Q: What does rigid-ion Morse (force field) give for TiSi2O6 (space group C2) (+2% uniaxial strain along [010])?
A: The cell volume per atom is 14.6 Å3/atom.

Q: What does DFT (LDA) give for monoclinic YSc6GaN8 (space group Pm, no. 6)?
A: The cell volume per atom is 11.2 Å3/atom.

In experiments on LaNbO4 (C2/c), the volume is 13.85 Å³/atom (diffraction).
Q: What does DFT-PBE give for orthorhombic LaNbO4 (space group Cmmm, no. 65)?
A: The cell volume per atom is 15.0 Å3/atom.

Q: What does PET-MAD-S 1.6 (machine-learned potential) give for monoclinic Ta4VCN4 (space group Cm, no. 8) (-3% uniaxial strain along [001])?
A: The cell volume per atom is 10.3 Å3/atom.